Calculated properties

When 3R-RhCuO2 is calculated with PBE, the calculated E_gap is 0.71 eV. Experimentally, it has an optical gap of 1.9 eV (roughly, at an unstated temperature, by diffuse reflectance, on a powder).
We ran PBE on orthorhombic NiCoSi2 (Pmn2_1) ((100)-plane biaxial strain: -1.5%) and found that its calculated E_gap is 0.00 eV.